MnIn2S2Se2 (P1) by SevenNet-l3i5 (machine-learned potential) => volume 27.4 Å3/atom
Ga$_5$InBAs$_7$ (R3m, no. 160), -3% strain applied along the [0001] axis by GGA-PBEsol => volume 21.7 Å3/atom
Zn$_2$CdMgO$_4$ (Amm2, no. 38) by r²SCAN => volume 13.4 Å3/atom
K$_4$H$_3$F (I4/mmm, no. 139), at p = 6 GPa by PET-MAD-S 1.6 (machine-learned potential) => volume 17.1 Å3/atom
BaAg2InSn (Imm2) by r²SCAN => volume 27.3 Å3/atom
Pd$_4$GeSi (P4/mmm, no. 123) by r²SCAN => volume 15.9 Å3/atom
SiGe$_3$ (R3m, no. 160) by HISS => volume 21.7 Å3/atom
D0a Ni$_3$Nb, (010) biaxial strain, ε = +1.6% by GGA-PBEsol => volume 12.1 Å3/atom; vs lab value: unstrained Ni3Nb (Pmmn): volume 12.44 Å³/atom (diffraction)
Al$_2$Te$_5$ (Cmc2$_1$, no. 36), (001) biaxial strain, ε = -1% by rVV10 => volume 33.2 Å3/atom
Sn$_8$PtCu (C222, no. 21) by GGA-PBEsol => volume 23.4 Å3/atom
GeSi6C (P3m1) by GFN1-xTB (tight binding) => volume 19.6 Å3/atom
Na$_2$Ge$_2$O$_5$ (C2/m, no. 12) by r²SCAN => volume 13.0 Å3/atom